Calculated properties

Within r2SCAN, BiNbO4 (Cmc21, #36) (+2% biaxial strain in the (001) plane) is found to have a volume of 14.3 Å³/atom. Measurements on unstrained BiNbO4 (P-1) find a volume of 13.55 Å³/atom (diffraction).

Within HISS, MnPd5 (P-62m, #189) (+2.25% shear strain between [1-100] and [11-20]) (remark: not the ground state) is found to have a theoretical band gap of 0.00 eV.

Within PBEsol, MgV4InN2 (P-6m2) is found to have a volume of 12.7 Å³/atom.

Within HSE06, orthorhombic Cl2Pb is found to have a theoretical band gap of 4.87 eV. As measured, Cl2Pb (Pnma) has a band gap of 4.86 eV (probably a direct gap, at an unstated temperature, from optical spectra, on microcrystals embedded in NaCl).

Within HSE06, D019 MoRh3 (P63/mmc) is found to have a volume of 13.7 Å³/atom. Experimentally, it has a volume of 14.02 Å³/atom (diffraction).

Al2LaO6Y (R-3, #148) was studied in DD-RSH-CAM, where its theoretical band gap equals 7.28 eV.

Within PBEsol, TiMoGe4 (C2/m) (on the lattice of VMoGe4) is found to have an electron-phonon coupling constant λ of 0.252 and an electrons' mean free path at 300 K of 11.24 nm.

H2La2SeTe (P-6m2, #187) (on the lattice of Lu2TeSeH2) was studied in HISS, where its theoretical smallest direct gap equals 2.552 eV.

CuLaYZn (P4mm, #99) was studied in HSE06 (remark: without LO-TO splitting), where its top optical phonon equals 141 cm-1.

CN5Ti5V (P3m1, #156) was studied in r2SCAN+D3(BJ)-ATM, where its density of states within about 0.4 eV of the Fermi level equals 0.427 states/eV per atom.

AlBaCu2 (R-3m, #166) (+1.5% uniaxial strain along [0001]) was studied in LDA, where its density of states within about 0.2 eV of the Fermi level equals 0.504 states/eV per atom, its mean Fermi velocity equals 5.758 10⁵ m/s, its energy relative to the unstrained cell equals 1.150 meV/atom and its uniaxial stress, positive in tension equals 1.272 GPa.

Al5As3Ga2P4 (R3m, #160) (on the lattice of Ga2Al5P4Sb3) was studied in HISS, where its theoretical band gap equals 1.92 eV.